zinc aluminate spinel, biaxially strained by -3% in the (110) plane / optB88-vdW / energy relative to the unstrained cell: 21.51 meV/atom / mean in-plane stress, positive in tension: -11.98 GPa
LiNbO3-type zinc tin trioxide (No. 161) / r2SCAN+D3(BJ) (remark: without LO-TO splitting) / top optical phonon: 709 cm-1
Co2Ge2Zr (No. 139) / HSE06 / elastic constant C33: 318.4 GPa / elastic constant C44: 103.7 GPa / Poisson's ratio (Hill average): 0.263 / longitudinal speed of sound in a polycrystal: 6.215 km/s / transverse speed of sound in a polycrystal: 3.524 km/s / elastic Debye temperature: 481.7 K
AgBiBr8Cr2 (No. 97) / r2SCAN (remark: not the ground state; without LO-TO splitting) / top optical phonon: 246 cm-1
Mg2NbO6Sc (No. 146) / SevenNet-0 (machine-learned potential) / shear modulus (Hill average): 71.85 GPa / Young's modulus (Hill average): 186.7 GPa / elastic constant C11: 262.6 GPa / elastic constant C12: 119.1 GPa / elastic constant C13: 100.8 GPa / elastic constant C33: 235.3 GPa
In2TiZr (No. 99) / rev-vdW-DF2 / volume: 21.6 Å³/atom
Ag2CaTe2 (No. 164) / HSE06 / mean electron mass: 0.14 m_e
Cl6Fr2GaNa (No. 225) / PBEsol / bulk modulus: 22 GPa
Ag7Al (No. 225) / r2SCAN+D3(BJ)-ATM / density of states within about 0.2 eV of the Fermi level: 0.210 states/eV per atom
corundum-type divanadium trioxide (No. 167) / HSE12s / largest spin moment on one atom: 1.687 μB; vs lab value: ordered moment 1.2 μB (for V)
As2Cs3Na2Rb (No. 156), keeping the Cs3RbNa2P2 lattice / SG4 (remark: without LO-TO splitting) / top optical phonon: 177 cm-1
copper aluminum dioxide (CuAlO2) (No. 122) / MACE-MPA-0 (machine-learned potential) / energy of formation: -2.02 eV/atom
AgCuIn2Se4 (No. 82), shear strain of +1.5% between the [001] and [100] directions / HISS / calculated smallest direct gap: 1.334 eV / energy relative to the unstrained cell: 0.530 meV/atom / shear stress: 0.436 GPa; vs lab value: AgCuIn2Se4 (alloy, I-42d): band gap 1.14 eV (film, optical absorption)
Cl3F (Cmc21) / PET-MAD-S 1.6+D3(BJ) (machine-learned potential) / energy of formation: -0.33 eV/atom
Ag5Co (No. 65) / PET-OMat-S (machine-learned potential) (remark: not the ground state) / bulk modulus: 99 GPa
tricobalt nitride (Co3N) (No. 182) / optB86b-vdW / calculated band gap: 0.00 eV
Ge2Si (No. 156), (0001) plane strained biaxially by -2.25%, remaining dimensions unchanged / HSEsol / calculated band gap: 0.84 eV
Ge2LaMn2N (No. 65), biaxially strained by +1% in the (001) plane / PBEsol / longest distance from La to its first shell of neighbours: 3.403 Å / strain normal to the (001) plane: -0.654 %
cubic manganese hexafluorozirconate, biaxially strained by -1% in the (001) plane / r2SCAN+rVV10 / volume: 17.0 Å³/atom
Sn2GeSi5 (P-42m), +4.5% uniaxial strain along [110] / PET-MAD-S 1.6 (machine-learned potential) / volume: 24.4 Å³/atom
Cd2MgS2Te (I-4m2) / r2SCAN / lowest optical phonon at the zone centre (negative if imaginary): 39.84 cm⁻¹
Ga2O3 (Pbcn), -1% uniaxial strain along [001] / HSE06 / longest distance from O to its first shell of neighbours: 2.148 Å / mean transverse strain: 0.297 %
AgCuMgZr (No. 216) / r2SCAN / energy of formation: -0.13 eV/atom
half-Heusler AuPbSc / PET-MAD-S 1.6 (machine-learned potential) / lowest optical phonon at the zone centre (negative if imaginary): 129.0 cm⁻¹
BiK2S3SeY (No. 6) / r2SCAN / energy of formation: -1.55 eV/atom
Rb5K3S4 (Pm) / optB88-vdW / volume: 33.4 Å³/atom
AlCuNi2 (No. 47) / HSE06 / volume: 11.4 Å³/atom
Co4PtNi (P6/mmm), at 3 GPa / PBEsol (remark: without LO-TO splitting) / top optical phonon: 302 cm-1
stannite Cu2HgS4Sn, biaxially strained by -0.75% in the (001) plane / r2SCANh / calculated smallest direct gap: 0.602 eV; vs lab value: unstrained Cu2HgS4Sn (I-42m): band gap 0.9 eV (powder, diffuse reflectance)
Al3CdGe2Y3 (No. 189) / PBEsol / volume: 20.4 Å³/atom
Ba2SrCl6 (P-62m) / PET-OMAD-S+D3(BJ) (machine-learned potential) (remark: without LO-TO splitting) / top optical phonon: 238 cm-1
Nb10CoRh (C2/m) / PBEsol / shortest distance from Co to its first shell of neighbours: 2.715 Å / longest distance from Co to its first shell of neighbours: 2.788 Å